formula  symmetry  method  result  measured
TiRhAs  F-43m  DFT (r2SCAN)  Raman shift of the strongest line 254 cm-1; percentage share of the strongest Raman line in the spectrum's area 96; Raman scattering efficiency S of the strongest mode 7500 ×10⁻⁹ per cm per sr; Raman scattering efficiency dS/dΩ summed over all modes 7900 ×10⁻⁹ per cm per sr; average ion-clamped dielectric constant 16.96  -
GaOF  P41212  DFT (r2SCAN)  Raman shift of the strongest line 381 cm-1; percentage share of the strongest Raman line in the spectrum's area 44; Raman scattering efficiency S of the strongest mode 45 ×10⁻⁹ per cm per sr; Raman scattering efficiency dS/dΩ summed over all modes 100 ×10⁻⁹ per cm per sr; average ion-clamped dielectric constant 2.92  -
57R-SiC  -  DFT (r2SCAN)  Raman shift of the strongest line 790 cm-1; percentage share of the strongest Raman line in the spectrum's area 33; Raman scattering efficiency S of the strongest mode 49 ×10⁻⁹ per cm per sr; Raman scattering efficiency dS/dΩ summed over all modes 150 ×10⁻⁹ per cm per sr; average ion-clamped dielectric constant 6.61  SiC (phase not stated): electronic permittivity = 6.7 (approximate)
Pb5Zr4TiO15  Cm  DFT (r2SCAN)  Raman shift of the strongest line 153 cm-1; percentage share of the strongest Raman line in the spectrum's area 12; Raman scattering efficiency S of the strongest mode 200 ×10⁻⁹ per cm per sr; Raman scattering efficiency dS/dΩ summed over all modes 1600 ×10⁻⁹ per cm per sr; average ion-clamped dielectric constant 5.54  -
Na3AsS3  P213, No. 198  DFT (r2SCAN)  Raman shift of the strongest line 364 cm-1; percentage share of the strongest Raman line in the spectrum's area 44; Raman scattering efficiency S of the strongest mode 1200 ×10⁻⁹ per cm per sr; Raman scattering efficiency dS/dΩ summed over all modes 2700 ×10⁻⁹ per cm per sr; average ion-clamped dielectric constant 4.15  -
WCu2Te4  I-42m, No. 121  r2SCAN+rVV10 and r2SCAN  Raman shift of the strongest line 192 cm-1; percentage share of the strongest Raman line in the spectrum's area 49; Raman scattering efficiency S of the strongest mode 28000 ×10⁻⁹ per cm per sr; Raman scattering efficiency dS/dΩ summed over all modes 56000 ×10⁻⁹ per cm per sr; average ion-clamped dielectric constant 10.55  -
BiBa4PO  I4mm, No. 107  r2SCAN+rVV10 and r2SCAN  Raman shift of the strongest line 72 cm-1; percentage share of the strongest Raman line in the spectrum's area 37; Raman scattering efficiency S of the strongest mode 1400 ×10⁻⁹ per cm per sr; Raman scattering efficiency dS/dΩ summed over all modes 3600 ×10⁻⁹ per cm per sr; average ion-clamped dielectric constant 8.02  -
GeSi3  P-4m2  DFT (r2SCAN)  Raman shift of the strongest line 495 cm-1; percentage share of the strongest Raman line in the spectrum's area 30; Raman scattering efficiency S of the strongest mode 2700 ×10⁻⁹ per cm per sr; Raman scattering efficiency dS/dΩ summed over all modes 9200 ×10⁻⁹ per cm per sr; average ion-clamped dielectric constant 12.33  -
dravite tourmaline NaMg3Al6Si6O31B3H4  -  DFT (r2SCAN)  Raman shift of the strongest line 3742 cm-1; percentage share of the strongest Raman line in the spectrum's area 18; Raman scattering efficiency S of the strongest mode 12 ×10⁻⁹ per cm per sr; Raman scattering efficiency dS/dΩ summed over all modes 67 ×10⁻⁹ per cm per sr; average ion-clamped dielectric constant 2.63  -
SnRbIO6  P6322, No. 182  DFT (r2SCAN)  Raman shift of the strongest line 685 cm-1; percentage share of the strongest Raman line in the spectrum's area 53; Raman scattering efficiency S of the strongest mode 170 ×10⁻⁹ per cm per sr; Raman scattering efficiency dS/dΩ summed over all modes 320 ×10⁻⁹ per cm per sr; average ion-clamped dielectric constant 2.83  -
Nb4Sr5O15  P-3c1, No. 165  DFT (r2SCAN)  Raman shift of the strongest line 787 cm-1; percentage share of the strongest Raman line in the spectrum's area 40; Raman scattering efficiency S of the strongest mode 550 ×10⁻⁹ per cm per sr; Raman scattering efficiency dS/dΩ summed over all modes 1400 ×10⁻⁹ per cm per sr; average ion-clamped dielectric constant 4.49  -
CdAg2SiTeSe3  Cm, No. 8  r2SCAN+rVV10 and r2SCAN  Raman shift of the strongest line 204 cm-1; percentage share of the strongest Raman line in the spectrum's area 44; Raman scattering efficiency S of the strongest mode 4500 ×10⁻⁹ per cm per sr; Raman scattering efficiency dS/dΩ summed over all modes 10000 ×10⁻⁹ per cm per sr; average ion-clamped dielectric constant 7.74  -
wurtzite BeSe  P63mc, No. 186  DFT (r2SCAN)  Raman shift of the strongest line 492 cm-1; percentage share of the strongest Raman line in the spectrum's area 38; Raman scattering efficiency S of the strongest mode 88 ×10⁻⁹ per cm per sr; Raman scattering efficiency dS/dΩ summed over all modes 230 ×10⁻⁹ per cm per sr; average ion-clamped dielectric constant 5.56  BeSe (F-43m): electronic permittivity = 6.1
LaScS3  Pnma  DFT (r2SCAN)  Raman shift of the strongest line 175 cm-1; percentage share of the strongest Raman line in the spectrum's area 12; Raman scattering efficiency S of the strongest mode 230 ×10⁻⁹ per cm per sr; Raman scattering efficiency dS/dΩ summed over all modes 1900 ×10⁻⁹ per cm per sr; average ion-clamped dielectric constant 7.15  -
Li2O2  P-6m2, No. 187  DFT (r2SCAN)  Raman shift of the strongest line 840 cm-1; percentage share of the strongest Raman line in the spectrum's area 95; Raman scattering efficiency S of the strongest mode 800 ×10⁻⁹ per cm per sr; Raman scattering efficiency dS/dΩ summed over all modes 840 ×10⁻⁹ per cm per sr; average ion-clamped dielectric constant 2.74  -
gamma-In2Se3  P61, No. 169  r2SCAN+rVV10 and r2SCAN  Raman shift of the strongest line 147 cm-1; percentage share of the strongest Raman line in the spectrum's area 46; Raman scattering efficiency S of the strongest mode 4800 ×10⁻⁹ per cm per sr; Raman scattering efficiency dS/dΩ summed over all modes 10000 ×10⁻⁹ per cm per sr; average ion-clamped dielectric constant 6.81  In2Se3 (phase not stated): electronic permittivity = 9.53
Ba5Sb3F  I4/mcm, No. 140  r2SCAN+rVV10 and r2SCAN  Raman shift of the strongest line 143 cm-1; percentage share of the strongest Raman line in the spectrum's area 31; Raman scattering efficiency S of the strongest mode 6300 ×10⁻⁹ per cm per sr; Raman scattering efficiency dS/dΩ summed over all modes 20000 ×10⁻⁹ per cm per sr; average ion-clamped dielectric constant 8.88  -
Ni2TiIn  Fm-3m  DFT (r2SCAN)  Raman shift of the strongest line 112 cm-1  -
Pd4Zr3Sb4  I-42m, No. 121  DFT (r2SCAN)  Raman shift of the strongest line 202 cm-1; percentage share of the strongest Raman line in the spectrum's area 20; Raman scattering efficiency S of the strongest mode 2300 ×10⁻⁹ per cm per sr; Raman scattering efficiency dS/dΩ summed over all modes 11000 ×10⁻⁹ per cm per sr; average ion-clamped dielectric constant 17.10  -
AuCl  I41/amd, No. 141  r2SCAN+rVV10 and r2SCAN  Raman shift of the strongest line 293 cm-1; percentage share of the strongest Raman line in the spectrum's area 88; Raman scattering efficiency S of the strongest mode 860 ×10⁻⁹ per cm per sr; Raman scattering efficiency dS/dΩ summed over all modes 980 ×10⁻⁹ per cm per sr; average ion-clamped dielectric constant 5.24  -
zincite (ZnO)  -  DFT (r2SCAN)  Raman shift of the strongest line 92 cm-1; percentage share of the strongest Raman line in the spectrum's area 76; Raman scattering efficiency S of the strongest mode 40 ×10⁻⁹ per cm per sr; Raman scattering efficiency dS/dΩ summed over all modes 53 ×10⁻⁹ per cm per sr; average ion-clamped dielectric constant 4.37  electronic permittivity = 3.72 (wurtzite, low temperature)
AlGaZnTe4  I-4, No. 82  r2SCAN+rVV10 and r2SCAN  Raman shift of the strongest line 105 cm-1; percentage share of the strongest Raman line in the spectrum's area 62; Raman scattering efficiency S of the strongest mode 7600 ×10⁻⁹ per cm per sr; Raman scattering efficiency dS/dΩ summed over all modes 12000 ×10⁻⁹ per cm per sr; average ion-clamped dielectric constant 8.15  -
SrAs2O6  P-31m, No. 162  DFT (r2SCAN)  Raman shift of the strongest line 746 cm-1; percentage share of the strongest Raman line in the spectrum's area 81; Raman scattering efficiency S of the strongest mode 210 ×10⁻⁹ per cm per sr; Raman scattering efficiency dS/dΩ summed over all modes 260 ×10⁻⁹ per cm per sr; average ion-clamped dielectric constant 3.26  -
WMg3N4  Pmn21, No. 31  DFT (r2SCAN)  Raman shift of the strongest line 911 cm-1; percentage share of the strongest Raman line in the spectrum's area 51; Raman scattering efficiency S of the strongest mode 240 ×10⁻⁹ per cm per sr; Raman scattering efficiency dS/dΩ summed over all modes 470 ×10⁻⁹ per cm per sr; average ion-clamped dielectric constant 4.57  -